* L10 NiCu, (001) in-plane biaxial strain of -1.6%: DFT-PBEsol (remark: doubtful) density of states within about 0.2 eV of the Fermi level 1.083 states/eV per atom
* Bi3Sb3Se4S2 (P3m1), at 3 GPa: r²SCAN+D3(BJ) density of states within about 0.4 eV of the Fermi level 0.133 states/eV per atom
* CsNaH2O2 (Pm): GW (G₀W₀@PBE) calculated band gap 5.0 eV
* GeSn3O4 (P4mm), on the lattice of CdSn3O4: DFT-r2SCAN mean electron mass 0.30 m_e
* ZrNBr (Pmmn, orthorhombic), (001) in-plane biaxial strain of +0.8%: r²SCAN+D3(BJ) longest distance from Zr to its first shell of neighbours 2.153 Å, strain normal to the (001) plane -0.686 %
* As4SeO (Pc): DFT (LDA) density of states within about 0.4 eV of the Fermi level 0.315 states/eV per atom
* HfZrO4 (P-421m, tetragonal): HSE06+D3(BJ) calculated band gap 5.5 eV
* SnGe2Si7 (R3m), +0.75% biaxial strain in the (0001) plane: PET-MAD-S 1.6 (machine-learned potential) volume 22 Å³/atom
* Rb2BaZnF6 (P4/mmm, tetragonal): DFT-PBE mean electron mass 0.58 m_e
* Hf4CN (I-4m2, tetragonal), (001) in-plane biaxial strain of -0.75%: PET-OMat-S (machine-learned potential) energy relative to the unstrained cell 2.314 meV/atom, mean in-plane stress, positive in tension -3.099 GPa
* LaPd2In (P63/mmc, hexagonal): DFT-PBEsol volume 21 Å³/atom; vs observed: volume = 21.84 Å³/atom (293 K, diffraction)
* HfTaTi2Si4 (Pm, monoclinic): DFT-PBE calculated band gap 0.0 eV
* CoNi (R-3m, rhombohedral): PET-OMat-S (machine-learned potential) energy relative to the P4/nmm structure 4.07 meV/atom
* Cu2GaAl2 (P3m1, trigonal): DFT-PBEsol volume 15 Å³/atom
* Al2SeS (P21/m, monoclinic): HSE06@PBE calculated band gap 2.2 eV
* SrPbTi2O6 (P4/mmm), +2.4% biaxial strain in the (001) plane: DFT-r2SCAN volume 12 Å³/atom
* CdF2 (P42/mnm, tetragonal), (001) in-plane biaxial strain of -1.2%: PET-MAD-S 1.6 (machine-learned potential) energy relative to the unstrained cell 1.199 meV/atom, mean in-plane stress, positive in tension -1.065 GPa
* HFeS2 (Cmcm, orthorhombic), external pressure of 6 GPa: DFT-PBEsol (remark: doubtful) longest distance from H to its first shell of neighbours 1.597 Å, change in volume -4.697 %
* HfGeSi2O8 (P2): HSE06@PBE calculated band gap 5.6 eV
* RuPt2NiSi2 (R-3m, rhombohedral), external pressure of 5 GPa: optB86b-vdW density of states within about 0.2 eV of the Fermi level 0.892 states/eV per atom
* CaMgGe (F-43m, cubic), (111) in-plane biaxial strain of -3%, no out-of-plane cell relaxation: HSE06@PBE calculated band gap 1.1 eV
* B2 NiMn: AM05+SOC density of states within about 0.2 eV of the Fermi level 0.751 states/eV per atom, largest spin moment on one atom 3.367 μB
* FeCoNi2 (Pmma, orthorhombic), in the FePtNi2 lattice: revPBE net moment 1.5 μB/atom
* Mg5HgSTe2Se3 (Cm, monoclinic), (100) in-plane biaxial strain of +1.2%: PET-MAD-S 1.6 (machine-learned potential) energy relative to the unstrained cell 1.521 meV/atom, mean in-plane stress, positive in tension 0.697 GPa
* ZrGeSi4N8 (Pm, monoclinic), (001) in-plane biaxial strain of -1.2%: MACE-MPA-0 (machine-learned potential) volume 12 Å³/atom
* Ir2PdNiSi4 (Pm): DFT-PBE volume 14 Å³/atom
* AlSb (F-43m): DFT (LDA) volume 28 Å³/atom; vs observed: volume = 28.86 Å³/atom (diffraction)
* moissanite-6H (SiC), +3.6% [11-20]/[0001] shear strain: GFN1-xTB (tight binding) calculated band gap 2.2 eV; vs observed: unstrained SiC (6H, P63mc): band gap = 3.0 eV (298 K)
* Mn2FePd9 (P4/mmm, tetragonal): WC (remark: doubtful) density of states within about 0.4 eV of the Fermi level 0.806 states/eV per atom, spin polarisation near the Fermi level -14.22 %
* zinc-blende BP, uniaxially strained by -2% along [110]: HSE06@PBE calculated band gap 1.8 eV; vs observed: unstrained BP (adamantine, F-43m): band gap = 2.0 eV (300 K)
* Ta4NbC5 (I4/mmm, tetragonal), +2.4% [001]/[110] shear strain: DFT-PBE density of states within about 0.2 eV of the Fermi level 0.325 states/eV per atom, energy relative to the unstrained cell 3.650 meV/atom, shear stress 4.262 GPa
* TiO2-II (Pbcn), -1.5% biaxial strain in the (100) plane: DFT-PBE lattice constant a 4.653 Å, lattice constant b 5.492 Å, lattice constant c 4.857 Å, density 4.275 g/cm³, mean distance to the nearest neighbour 1.877 Å, shortest distance from O to its first shell of neighbours 1.877 Å; vs observed: TiO2 (Pbcn): a = 4.531, b = 5.501, c = 4.906 Å (powder, on the paper's own axes); unstrained TiO2 (α-PbO2 type, Pbcn): density = 4350 kg/m³ (theoretical density from unit cell)